FeZn2Al3 (space group No. 167); DFT-PBE; unit cell dimension a: 4.902 Å; unit-cell edge length c: 24.56 Å
Ga4AlP5 (space group No. 160); GFN1-xTB (tight binding); elastic stiffness constant C44: 34.71 GPa; Poisson's ratio (Voigt–Reuss–Hill average): 0.261; Vickers hardness (empirical model): 5.885 GPa; polycrystalline P-wave velocity: 5.924 km/s; transverse sound velocity vt of the polycrystalline aggregate: 3.368 km/s; elastic Debye temperature θD: 396.2 K
PbSnS2 (space group No. 25); DFT (LDA); volume: 24.0 Å³/atom
GaHf2NbO8 (space group I-4); AM05; calculated smallest valence-to-conduction band gap at the same k-point: 3.320 eV
CoNi2Al3 (space group No. 123), +2% biaxial strain in (001), no Poisson relaxation; DFT-PBEsol; density of electronic states g(E) within roughly 0.4 eV on either side of the Fermi level: 0.496 states/eV per atom; spin polarization near EF: 6.17 %; largest atomic spin magnetic moment: 0.431 Bohr magnetons; E(ε) − E(0): 10.24 meV atom⁻¹; ⟨σ∥⟩ (tension positive): 7.048 GPa
Ag3Cu3Sn2 (space group No. 6), +2% [100] uniaxial strain; DFT-PBE; maximum first-shell bond length around silver: 3.320 Å; ⟨ε⊥⟩: -0.842 %
NaNbO3 (space group No. 160); WC (remark: doubtful: it includes the strain energy of another functional's geometry); E − E(Pm-3m): -6.11 meV atom⁻¹
beta-LiAl (space group No. 227); SCAN (remark: doubtful); lowest q = 0 optical phonon frequency ν_opt (minus sign if imaginary): -252.0 cm^-1
Co2TcO4 (space group No. 74); PBE+U; volume: 11.3 Å³/atom
Fe2SSe (space group No. 11), -1% [100] uniaxial strain; DFT-PBE; volume: 15.3 Å³/atom
B2 AgMg; DFT-PBEsol; volume: 17.7 Å³/atom [measured: volume 17.64 Å³/atom (diffraction)]
FeCoO2 (space group No. 164); DFT-PBE (remark: doubtful: it includes the strain energy of another functional's geometry); relative energy E_rel (reference: P3m1 ordering): 6.324 meV atom⁻¹